Task: estimate the HSE06 hybrid DFT result for Zr substituting for Bi in AgP2BiS6 [P-1] (1 in 4).
Answer: calculated maximum bandgap in the neighbourhood of the Fermi energy 1.168 eV, calculated highest occupied to lowest unoccupied eigenvalue gap 0.997 eV, total magnetization of the cell 1 μB and largest single-site spin moment (m_max) 0.560 μB
Experiment gives undoped AgP2BiS6 (P-1) a band gap of 1.7 eV (powder, 295 K, diffuse reflectance).

Q: What does HSEsol give for the (10-10) facet of yttrium bismuth sulfide Y3Bi2S [P-3m1] (d_slab = 14.6 Å)?
A: The calculated bandgap energy is 0.0 eV.

Task: estimate the rVV10 result for the (100) facet of Ce-Au-Zn compound CeAu4Zn2 [I4/mmm] (d_slab = 3.5 Å).
Answer: work function Φ 4.9 eV

Task: estimate the r2SCAN+D4 result for a F dopant on an O site (site 2 of 3) in strontium copper oxide Sr3Cu2O5 [Immm] (1 out of 25).
Answer: average DOS within approximately ±0.4 eV of the Fermi level 0.191 states/eV per atom

Task: estimate the GW (G0W0@r2SCAN) result for the (010) facet of scandium niobium cobalt antimonide ScNbCo2Sb2 [Pmn21] (d_slab = 8.4 Å) (remark: doubtful: the gap is so narrow that the bands may be crossed or inverted).
Answer: calculated bandgap energy 0.1 eV

Q: What does HSE06+D3 give for an isolated sheet of HfS2Cl2 [C2/m] (1 ML)?
A: The calculated bandgap energy is 2.8 eV.

Task: estimate the GGA-PBEsol result for the radium vanadium niobium oxide Ra2VNbO6 [Fm-3m] (remark: not the ground state).
Answer: average DOS within approximately ±0.4 eV of the Fermi level 0.327 states/eV per atom, spin polarization near EF 65.11 % and largest single-site spin moment (m_max) 1.350 μB

Task: estimate the r2SCAN+rVV10 result for Mn12Si3Ge [Pm-3m] (remark: doubtful: the cell isn't fully relaxed).
Answer: average DOS within approximately ±0.4 eV of the Fermi level 0.523 states/eV per atom, spin polarization near EF 98.58 %, largest single-site spin moment (m_max) 3.045 μB and mixing energy relative to Mn3Ge and Mn3Si in the Fm-3m structure -79.73 meV atom⁻¹

Q: What does GGA-PBEsol give for the (001) facet of niobium nickel phosphide NbNi4P2 [P42/mnm] (d_slab = 5.3 Å)?
A: The work function Φ is 4.8 eV.

Q: What does GGA-PBEsol give for the Pd-Cu-In compound Pd4CuIn [C2/m]?
A: The average DOS within approximately ±0.4 eV of the Fermi level is 0.593 states/eV per atom.

Q: What does optB88-vdW give for the (110) facet of Ba-Ca compound Ba3Ca [P4/mmm] (d_slab = 13.5 Å)?
A: The work function Φ is 2.7 eV.

Task: estimate the r2SCAN+SOC result for a Si dopant on a Nb site in niobium sulfide NbS [P3m1] (1 out of 18).
Answer: average DOS within approximately ±0.4 eV of the Fermi level 0.577 states/eV per atom

Task: estimate the v2-sregTM result for the Ca-Au-Ga-Al compound CaAu2GaAl [I-4m2].
Answer: calculated bandgap energy 0.0 eV

Task: estimate the r2SCAN+SOC result for the (110) facet of Sr-Mg-Au compound SrMg2Au [Cmcm] (d_slab = 16.4 Å).
Answer: work function Φ 3.5 eV

Q: What does r2SCAN meta-GGA give for the (11-20) surface of ZrNb2MoN4 [P3m1] (4.5 Å film)?
A: The calculated bandgap energy is 0.0 eV.

Task: estimate the GGA-PBEsol result for the (101) facet of Ir-Co compound Ir3Co4 [I4/mmm] (d_slab = 7.9 Å).
Answer: work function Φ 4.8 eV